According to DFT-r2SCAN, the neutral Sb vacancy (site 1 of 2) in In7PAs4Sb2 (No. 160) (42-atom cell) has a calculated gap between filled and empty levels of 0.000 eV.
At the mTASK level, Pt-site Bi in half-Heusler TiPtGe (No. 216) (25% Bi) (remark: doubtful: the moment doesn't fit the electron count, so bands are partly filled on this k-mesh) shows a calculated gap between filled and empty levels of 0.000 eV.
At the HISS level, a neutral Sb-on-As antisite defect (next to 1 Ga and 3 In) in In6GaAs2Sb5 (No. 8) (42-atom cell) shows a calculated gap between filled and empty levels of 0.000 eV.
At the DFT-r2SCAN level, Bi substituting for Pb in NaHgPbSb (F-43m) (25% Bi) shows a calculated gap between filled and empty levels of 0.000 eV.
At the DFT-HSE06 level, Te substituting for Ta in Ta2VO6 (P42/mnm) (12.5% Te) (remark: not the ground state) shows a calculated gap between filled and empty levels of 1.145 eV, a net spin moment of the cell of 11 μB and a largest spin moment on one atom of 2.362 μB.
According to TM, Sb-site Te (site 2 of 4) in In5AlAs2Sb4 (No. 1) (1 in 12) has a calculated gap between filled and empty levels of 0.000 eV.
At the DFT-r2SCAN level, a neutral B vacancy in B4PAsSb2 (I-42m) (32-atom cell) (remark: doubtful: the moment doesn't fit the electron count, so bands are partly filled on this k-mesh) shows a calculated gap between filled and empty levels of 0.000 eV.
At the DFT-r2SCAN level, Sb substituting for Te in Ag2GeSeTe2 (Cm) (1 in 12) shows a calculated gap between filled and empty levels of 0.000 eV.
At the HSE06+D3(BJ) level, Cl substituting for F (next to 1 As) in CuAsF5 (C2/c) (1 in 20) (remark: not the ground state) shows a calculated gap between filled and empty levels of 4.048 eV, a net spin moment of the cell of 3.999 μB and a largest spin moment on one atom of 0.836 μB.
According to CAM-B3LYP, KAg2SbSe4 (No. 121) has a calculated gap between filled and empty levels of 3.310 eV.
According to sX-LDA, Bi-site Sb in In2PBi (No. 122) (1 in 8) (remark: doubtful: the k-points may have missed a band edge, or a crossing of bands) has a calculated gap between filled and empty levels of 0.059 eV.
At the r²SCAN+rVV10 level, S-site P (site 2 of 2) in Ge3S2Se (No. 11) (1 in 8) shows a calculated gap between filled and empty levels of 0.000 eV.
According to DFT-HSE06, a neutral In-on-P antisite defect in In3GaPAs3 (No. 1) (32-atom cell) has a calculated gap between filled and empty levels of 0.058 eV.
At the DFT-HSE06 level, orthorhombic perovskite CuSeO3 shows a calculated gap between filled and empty levels of 3.123 eV and a largest spin moment on one atom of 0.748 μB. As measured, CuSeO3 (monoclinic, P21/c) has an ordered moment of 0.46 μB (for Cu, 1.5 K, neutron diffraction).
At the DFT-r2SCAN level, In6AlAs2Sb5 (No. 8) shows a calculated gap between filled and empty levels of 0.000 eV.
According to TM, the neutral Sb vacancy (next to 1 Al and 3 In) in In6AlP5Sb2 (No. 160) (42-atom cell) (remark: doubtful: the moment doesn't fit the electron count, so bands are partly filled on this k-mesh) has a calculated gap between filled and empty levels of 0.000 eV.
At the DFT-HSE06 level, In-site P in wolframite-type InVO4 (No. 13) (1 in 4) shows a calculated gap between filled and empty levels of 1.829 eV, a net spin moment of the cell of 2 μB and a largest spin moment on one atom of 1.593 μB.
According to GW (G0W0 from r²SCAN), Cl substituting for O (2-fold site) in Ba3CaGe2O8 (P-3m1) (1 in 16) has a calculated gap between filled and empty levels of 2.601 eV.
According to HSE06+D3(BJ), O-site N in HHgOF (No. 19) (1 in 8) has a calculated gap between filled and empty levels of 1.445 eV, a net spin moment of the cell of 1 μB and a largest spin moment on one atom of 0.311 μB.
At the DFT-PBEsol level, P-site Si (site 3 of 4) in In7P4As2Sb (No. 8) (1 in 12) shows a calculated gap between filled and empty levels of 0.000 eV.
At the DFT-HSE06 level, S-site As (site 1 of 2) in ordered PbS0.6Se0.4 (No. 69) (1 in 9) shows a calculated gap between filled and empty levels of 0.000 eV.
According to DFT-HSE06, O-site N in Cs2OsO2F4 (No. 139) (1 in 8) has a calculated gap between filled and empty levels of 2.229 eV and a net spin moment of the cell of 1 μB.
At the DFT-HSE06 level, a neutral Sb-on-In antisite (site 4 of 4) in CdIn4Sb4Se (Cm) (30-atom cell) shows a calculated gap between filled and empty levels of 0.165 eV, a net spin moment of the cell of 0.000 μB and a largest spin moment on one atom of 0.000 μB.
According to rVV10, the neutral Cr vacancy in CrRuFeGe (No. 160) (32-atom cell) (remark: doubtful: the moment doesn't fit the electron count, so bands are partly filled on this k-mesh) has a calculated gap between filled and empty levels of 0.000 eV.